Computed values

LDA gives trigonal MgGe2ZrO5 (#156) ((0001)-plane biaxial strain: -0.75%) a CBM effective mass of 0.70 m_e.
SevenNet-l3i5 (machine-learned potential) gives InGa2PAs2 (P3m1) an elastic tensor component C44 of 26.68 GPa, a Poisson's ratio (Voigt–Reuss–Hill average) of 0.278, a Vickers hardness HV from an empirical formula of 4.475 GPa, an aggregate compressional wave velocity VP of 4.435 km s⁻¹, a shear sound speed (polycrystalline) of 2.459 km s⁻¹ and a Debye temperature derived from elastic moduli of 280.5 K.
PBE+D3(BJ) gives SnPtS4 (C2/m) (on the lattice of SnPtSe4) an average nearest-neighbour interatomic distance of 2.467 Å and a mean bond length between the S site and its 3 nearest neighbours of 2.544 Å.
HSE06@PBE predicts that cubic CsRbZrCl6 (#216) has a calculated band gap of 5.36 eV.
Experiment gives unstrained InTe (Fm-3m) a volume of 29.22 Å³/atom (diffraction). PBE+D4 gives InTe (P-6m2) (-1.5% biaxial strain in the (0001) plane) a volume of 34.8 Å^3/atom.
PBE gives tetragonal Mn6AgZnN2 (#123) an average DOS within approximately ±0.2 eV of the Fermi level of 0.779 states/eV per atom, a spin polarisation in the vicinity of the Fermi level of -18.62 % and a largest atomic spin magnetic moment of 2.599 Bohr magnetons.
LDA (VWN) gives tetragonal Mn2FeCo (#123) (-2% strain applied along the [001] axis) (remark: doubtful: it includes the strain energy of another functional's geometry) a ΔE vs. the undeformed cell of -1.126 meV atom⁻¹.
rev-vdW-DF2 gives CdI2-type CoBr2 a Hill shear modulus of 10.71 GPa, a Young's modulus (Voigt–Reuss–Hill average) of 27.89 GPa, an elastic tensor component C11 of 54.78 GPa, an elastic tensor component C12 of 25.17 GPa, an elastic tensor component C13 of 9.92 GPa and an elastic tensor component C33 of 28.74 GPa.